{"formula": "KH", "sg": "Fm-3m", "xc": "DFT-PBEsol", "K0 [GPa]": 15, "measured": "bulk modulus 15.6 GPa (powder, high-pressure X-ray diffraction)"}
{"formula": "orthorhombic AlBN2", "sg": "Amm2, #38", "xc": "rVV10", "density [g cm⁻³]": 2.455, "average nearest-neighbour interatomic distance [angstrom]": 1.557, "unit-cell edge length a [angstrom]": 6.402, "b lattice parameter [angstrom]": 8.493, "unit cell dimension c [angstrom]": 4.911, "mean bond length at the B site for 3-fold coordination [angstrom]": 1.497}
{"formula": "(100)-oriented orthorhombic GeSiO4 surface", "sg": "Cmmm, #65", "case": "9.2 Å thin film", "xc": "PBE+D3", "surface energy per unit area [J m-2]": 1.60}
{"formula": "wurtzite CdS", "sg": "P63mc", "case": "(10-10) surface, 7.1 Å film", "xc": "DFT-PBEsol", "surface energy per unit area [J m-2]": 0.38}
{"formula": "SbP", "sg": "Aem2", "case": "sheet, 2 layers", "xc": "PBE+D3(BJ)", "remark": "doubtful: the gap is so narrow that the bands may be crossed or inverted", "computed electronic band gap [eV]": 0.09}
{"formula": "bcc W", "xc": "DFT-PBE", "density of electronic states g(E) within roughly 0.2 eV on either side of the Fermi level [states/eV per atom]": 0.451, "Fermi velocity averaged over the Fermi surface [10⁵ m/s]": 8.199}
{"formula": "cubic Hf3TiO8", "sg": "P-43m, #215", "case": "neutral missing O atom (3-fold site), supercell size: 24 atoms, reference: pure elements", "xc": "MACE-MPA-0 (machine-learned potential)", "E_f [eV]": 5.09}
{"formula": "(11-20)-oriented trigonal Ge3C surface", "sg": "P3m1, #156", "case": "5.5 Å thin film", "xc": "DFT-PBE", "average nearest-neighbour interatomic distance [angstrom]": 2.050, "slab thickness d between the centres of the outermost atoms [angstrom]": 4.806, "minimum distance between any two atoms [angstrom]": 1.558}
{"formula": "Sb4Se3Te3", "sg": "Cm", "xc": "DFT-PBEsol", "volume per atom [Å³ per atom]": 28.5}
{"formula": "(110)-oriented tetragonal NbWC2 surface", "sg": "P4/mmm, #123", "case": "8.8 Å thin film", "xc": "PET-MAD-S 1.6 (machine-learned potential)", "surface energy per unit area [J m-2]": 0.94}
{"formula": "trigonal GaAlNP", "sg": "P3m1, #156", "xc": "DFT-PBEsol", "volume per atom [Å³ per atom]": 15.4}
{"formula": "B2 TaMo", "xc": "optB86b-vdW", "density of electronic states g(E) within roughly 0.4 eV on either side of the Fermi level [states/eV per atom]": 0.691, "isotropically averaged Drude plasma energy [eV]": 8.066, "⟨ρλ⟩ (orientational average) [10⁻¹⁶ Ω m²]": 6.732}
{"formula": "(10-10)-oriented trigonal PtTe2 surface", "sg": "P-3m1, #164", "case": "3.5 Å thin film", "xc": "PET-MAD-S 1.6 (machine-learned potential)", "surface energy per unit area [J m-2]": 0.34}
{"formula": "D022 TiAl3", "xc": "DFT-PBEsol", "unit-cell edge length a [angstrom]": 3.821, "unit cell dimension c [angstrom]": 8.552, "density [g cm⁻³]": 3.427, "average nearest-neighbour interatomic distance [angstrom]": 2.702, "minimum distance between any two atoms [angstrom]": 2.702, "measured": "a = 3.854, c = 8.584 Å (DO22, powder diffraction), density 3.4 g/cm³"}
{"formula": "Pb2ZrTiO6", "sg": "P4mm", "case": "neutral O vacancy (next to 1 Ti), 30-atom cell, from the pure elements", "xc": "r2SCAN+rVV10", "E_f [eV]": 5.12}
{"formula": "KLaSiCO6", "sg": "Pmn21", "xc": "DFT-PBEsol", "computed electronic band gap [eV]": 3.74}
{"formula": "WC-type VN", "sg": "P-6m2, #187", "xc": "DFT-PBEsol", "Fermi velocity averaged over the Fermi surface [10⁵ m/s]": 2.425}
{"formula": "hexagonal Pd2Si", "xc": "PET-OMat-S (machine-learned potential)", "volume per atom [Å³ per atom]": 14.4, "measured": "volume 13.94 Å³/atom (diffraction)"}
{"formula": "(10-10)-oriented trigonal In5GaP6 surface", "sg": "P31m, #157", "case": "18.7 Å thin film", "xc": "HSE06@PBE", "ionisation energy [eV]": 5.51}
{"formula": "(001)-oriented B1 AgCl surface", "case": "16.8 Å thin film", "xc": "DFT (LDA)", "CBM depth below vacuum [eV]": 5.09, "measured": "AgCl (Fm-3m): electron affinity 3 eV"}
{"formula": "K3Sb", "sg": "P63/mmc", "case": "(0001) surface, 21.4 Å film", "xc": "r2SCAN+rVV10", "CBM depth below vacuum [eV]": 1.67, "measured": "K3Sb (hexagonal, P63/mmc): electron affinity 1.6 eV (n-type)"}
{"formula": "Ta2NbSi6", "sg": "C222", "xc": "optB88-vdW", "density of electronic states g(E) within roughly 0.4 eV on either side of the Fermi level [states/eV per atom]": 0.301}
{"formula": "trigonal HfZr2N3", "sg": "P-3m1, #164", "xc": "r2SCAN+rVV10", "remark": "doubtful: it includes the strain energy of another functional's geometry", "heat of formation [eV per atom]": -2.08}
{"formula": "rhombohedral InSe", "sg": "R3m, #160", "case": "sheet, thickness 1 layer", "xc": "DFT (LDA)", "computed Eg (direct) [eV]": 1.595, "measured": "bulk InSe (rhombohedral, R3m): smallest direct gap 1.35 eV"}